Task: estimate the r2SCAN meta-GGA result for alpha-Zn2V2O7 (applied [010]–[100] shear of +1.5%).
Answer: nearest-neighbor distance averaged over all atoms 1.741 angstrom, shortest Zn–neighbor distance in the first coordination shell 1.938 angstrom and longest Zn–X distance (X = first-shell neighbor) 2.096 angstrom

Q: What does rVV10 give for Hf3SSe5 (P3m1)?
A: The volume per atom is 25.3 Å³ per atom.

Task: estimate the DFT (PBEsol) result for Mg2PtAg (P4/mmm).
Answer: Debye temperature (elastic) 249.4 K

Q: What does LMBJ give for Mg2ZnO3 (Immm)?
A: The theoretical band gap is 4.87 eV.

Task: estimate the HSE06 hybrid DFT result for Sc2HfRu2 (P-3m1).
Answer: lowest q = 0 optical phonon frequency ν_opt (minus sign if imaginary) 115.8 cm^-1

Task: estimate the TASK result for LiYC (F-43m).
Answer: CBM effective mass 1.49 m_e

Task: estimate the PET-OMAD-S+D3(BJ) (machine-learned potential) result for Cd2HgIn3Sb3S3 (Cm).
Answer: Voigt–Reuss–Hill shear modulus 15.53 GPa, VRH Young's modulus 42.15 GPa, highest zone-center phonon frequency of the computed cell 290.2 cm^-1, ΔE_mix vs. R3m CdInSbS and R3m HgInSbS -0.247 meV atom⁻¹, Poisson's ratio (Hill) 0.357 and polycrystalline longitudinal sound velocity 3.441 km s⁻¹

Q: What does WC give for RhIn2 (P4/mmm) (with the lattice vectors of CoIn2)?
A: The near-Fermi-level density of states (DOS, window half-width ≈ 0.2 eV) is 0.438 states/eV per atom and the mean Fermi velocity ⟨v_F⟩ is 8.050 10⁵ m/s.

Q: What does r2SCAN meta-GGA give for 8H-SiC (uniaxial strain ε = +3% along [1-100])?
A: The volume per atom is 10.6 Å³ per atom.
When unstrained SiC (8-layer polytype, P63mc) is measured, the volume is 10.34 Å³/atom (diffraction).

Task: estimate the DD-RSH-CAM result for 2H delafossite CuAlO2 (uniaxial strain ε = -4.5% along [1-100]).
Answer: theoretical band gap 4.22 eV

Task: estimate the RPA@r²SCAN result for Sr4IrRu (P4/mmm) (remark: doubtful: the cell and its end members may not have kept one structure).
Answer: ΔE_mix vs. Fm-3m Sr2Ir and Fm-3m Sr2Ru 10.31 meV atom⁻¹

Task: estimate the r2SCAN meta-GGA result for Hg3SSe2 (P3m1) (uniaxial strain ε = -2.4% along [11-20]) (remark: without LO-TO splitting).
Answer: maximum zone-center phonon frequency (no LO-TO splitting) 268 cm^-1